Computed values

| formula | symmetry | system | experimental value | theory | remark | result |
|---|---|---|---|---|---|---|
| brownmillerite-type C2A | - | In substitutional on Al (4-fold site), 1 out of 8 | - | HSEsol | - | calculated widest gap near the Fermi level 4.482 eV; calculated gap between filled and empty levels 4.482 eV |
| Cd4S5TeZn2 | Cm | - | - | r2SCANh | - | calculated widest gap near the Fermi level 1.320 eV; calculated gap between filled and empty levels 1.320 eV |
| CuMnNaSe2 | Cm | neutral antisite Se on the Cu sublattice, periodic cell with 30 atoms | - | PBE0 | - | calculated widest gap near the Fermi level 1.034 eV; calculated gap between filled and empty levels 1.034 eV; net spin moment of the cell 1 μB; largest spin moment on one atom 4.337 μB |
| Ge8S3Se4Te | Pm | neutral S vacancy (site 2 of 3), 32-atom cell | - | HSE06 hybrid DFT | - | calculated widest gap near the Fermi level 0.980 eV; calculated gap between filled and empty levels 0.980 eV |
| I3NaO8 | P-4 | - | - | HSE06 hybrid DFT | - | calculated widest gap near the Fermi level 4.846 eV; calculated gap between filled and empty levels 4.846 eV |
| tetragonal scheelite BiVO4 | I41/a | Te substituting for V, 1 in 4 | - | GGA-PBEsol | - | calculated widest gap near the Fermi level 0.940 eV; calculated gap between filled and empty levels 0.000 eV |
| PdSe4Sn | - | neutral antisite Se on the Sn sublattice in a sheet, periodic cell with 36 atoms | - | HSEsol | - | calculated widest gap near the Fermi level 1.241 eV; calculated gap between filled and empty levels 1.241 eV |
| gallium monosulfide (GaS) | R-3m | Mo substitutional on S, 1 out of 14 | GaS (3-layer polytype, R-3m): band gap = 2.55 eV (film, room-temperature photoluminescence) | HSE06 hybrid DFT | doubtful: the run may have ended in a false, metastable or unconverged electronic or spin state | calculated widest gap near the Fermi level 1.341 eV; calculated gap between filled and empty levels 0.000 eV |
| Al6GaNP6 | Cm | As substitutional on P (site 5 of 6), 1 out of 18 | - | SG4 | - | calculated widest gap near the Fermi level 0.708 eV; calculated gap between filled and empty levels 0.708 eV |
| Al3AsGaP3 | Amm2 | neutral antisite As on the Al sublattice (next to 4 P), periodic cell with 32 atoms | - | RS-DDH | - | calculated widest gap near the Fermi level 0.743 eV; calculated gap between filled and empty levels 0.743 eV |
| CdMgSe4Zn2 | Cm | - | - | RS-DDH | - | calculated widest gap near the Fermi level 2.301 eV; calculated gap between filled and empty levels 2.301 eV |
| AcBiNa2Se4 | P2/m | neutral antisite Na on the Bi sublattice, periodic cell with 32 atoms | - | HSE06 hybrid DFT | - | calculated widest gap near the Fermi level 2.231 eV; calculated gap between filled and empty levels 0.000 eV; largest spin moment on one atom 0.001 μB |
| hexagonal chromium disilicide | - | Pd substitutional on Si, 1 out of 18 | undoped CrSi2 (P6222): band gap = 0.35 eV | r2SCAN+rVV10 | - | calculated widest gap near the Fermi level 0.349 eV; calculated gap between filled and empty levels 0.000 eV |
| Ge4N8SiSn | F-43m | neutral antisite Si on the Ge sublattice, periodic cell with 28 atoms | - | DFT-LDA | - | calculated widest gap near the Fermi level 1.938 eV; calculated gap between filled and empty levels 1.938 eV |
| GaAl4N5 | Cm | neutral Ga vacancy, 50-atom cell | - | HSE06 hybrid DFT | - | calculated widest gap near the Fermi level 2.073 eV; calculated gap between filled and empty levels 1.394 eV; net spin moment of the cell 3 μB; largest spin moment on one atom 0.557 μB |
| S5SeTeZn7 | R3m | neutral vacancy on the S sublattice (site 5 of 5), periodic cell with 42 atoms | - | HSE06 hybrid DFT | - | calculated widest gap near the Fermi level 1.072 eV; calculated gap between filled and empty levels 1.072 eV |